Simulation summary

According to LDA, Re4S2SeTe5 (P3m1) has a density of states within about 0.4 eV of the Fermi level of 0.778 states/eV per atom.

According to optB88-vdW, Al4Se3S (P3m1) has a formation energy of -0.92 eV per atom.

At the GGA-PBE level, Hf<sub>2</sub>Ta<sub>3</sub>WC<sub>6</sub> (Cm) (+2% biaxial strain in the (001) plane, other dimensions held) shows a density of states within about 0.4 eV of the Fermi level of 0.322 states/eV per atom, an energy relative to the unstrained cell of 19.34 meV/atom and a mean in-plane stress, positive in tension of 13.06 GPa.

According to GFN1-xTB (tight binding), Pt<sub>7</sub>Au (Fm-3m) has a lowest optical phonon at the zone centre (negative if imaginary) of 76.97 cm⁻¹.

According to GGA-PBEsol, ordered ZnS<sub>0.5</sub>Te<sub>0.5</sub> (P-4m2) (-3% biaxial strain in the (001) plane, other dimensions held) has a calculated smallest direct gap of 0.903 eV.

According to MACE-MPA-0 (machine-learned potential), Sr<sub>4</sub>ScNbS<sub>8</sub> (C2/m) (remark: without LO-TO splitting) has a highest zone-center phonon of 392 cm⁻¹.

At the r²SCAN level, TlAlSSe (R3m) (+0.75% biaxial strain in the (0001) plane) shows a volume of 22.6 Å³ per atom.

At the LDA level, a sheet of ZrTiTe4 (-1.5% biaxial strain in its plane) (remark: doubtful) shows a density of states within about 0.2 eV of the Fermi level of 0.399 states/eV per atom.

At the PW91 level, a sheet of GeSSe (+2.4% uniaxial strain in its plane, at right angles to a shortest lattice vector) shows an energy relative to the unstrained cell of 3.557 meV/atom and a uniaxial stress, positive in tension of 1.367 N/m.

According to GGA-PBEsol, Mo4Hf4CN7 (Amm2) (at 5 GPa) has a lattice constant a of 4.371 Å, a lattice constant b of 8.687 Å, a lattice constant c of 8.865 Å, a density of 11.92 g/cm³, a mean distance to the nearest neighbour of 2.148 Å and a mean distance from the Mo site to its 6 nearest neighbours of 2.196 Å.

At the GLLB-SC level, YSc<sub>2</sub>InN<sub>4</sub> (I-4m2) (-2% uniaxial strain along [110]) shows a calculated smallest direct gap of 2.188 eV.

According to GGA-PBE, ordered FeCo<sub>2</sub>In<sub>0.5</sub>Al<sub>0.5</sub> (R-3m) (+2.4% biaxial strain in the (0001) plane) has a magnetic moment of 1.27 μB per atom.

At the PBE+D3(BJ) level, TiSn2S6 (P-3m1) (-1.6% biaxial strain in the (0001) plane) shows a hole mass (harmonic mean over directions) of 0.240 m_e, an energy relative to the unstrained cell of 5.814 meV/atom and a mean in-plane stress, positive in tension of -2.712 GPa.

According to WC, LaPb<sub>3</sub> (Pm-3m) has a density of states within about 0.4 eV of the Fermi level of 0.595 states/eV per atom.

At the PBE+D3(BJ) level, ordered Ga<sub>0.625</sub>Al<sub>0.375</sub>Se (P3m1) shows an electron effective mass of 0.49 electron masses.

At the PBEsol+D3 level, BaPb (Cmcm) (+1.6% biaxial strain in the (001) plane) shows a density of states within about 0.2 eV of the Fermi level of 0.448 states/eV per atom.

According to LDA, Pd<sub>2</sub>PBr (P-6m2) (remark: doubtful: it includes the strain energy of another functional's geometry) has a formation energy of 0.05 eV per atom.

At the GGA-PBEsol level, rorisite (CaFCl) shows a lowest optical phonon at the zone centre (negative if imaginary) of 141.8 cm⁻¹.

At the GGA-PBEsol level, TiN (+0.75% uniaxial strain along [110]) shows a density of states within about 0.2 eV of the Fermi level of 0.406 states/eV per atom, a mean Fermi velocity of 7.265 10⁵ m/s, an energy relative to the unstrained cell of 0.747 meV/atom and a uniaxial stress, positive in tension of 3.517 GPa.

At the MACE-MPA-0 (machine-learned potential) level, RbFe2S3 (Cmcm) (-0.8% uniaxial strain along [100]) shows a volume of 22.0 Å³ per atom. Measurements on unstrained RbFe2S3 (Cmcm) find a volume of 23.52 Å³/atom (diffraction).

At the LDA level, VSn<sub>3</sub>S<sub>4</sub>Se<sub>4</sub> (P-3m1) shows a density of states within about 0.4 eV of the Fermi level of 0.271 states/eV per atom, a spin polarisation near the Fermi level of 63.20 % and a largest spin moment on one atom of 1.396 μB.

According to AM05, NbZrCrN3 (I4mm) (remark: not the ground state) has a magnetic moment of 0.38 μB per atom.

According to GGA-PBE, LuF3 (P-3m1) (+2.4% biaxial strain in the (0001) plane) (remark: doubtful) has a lattice constant c of 4.239 Å and a shortest distance from F to its first shell of neighbours of 2.119 Å.

At the GGA-PBEsol level, Cd2PbSe3 (I-4m2) shows a volume of 31.5 Å³ per atom.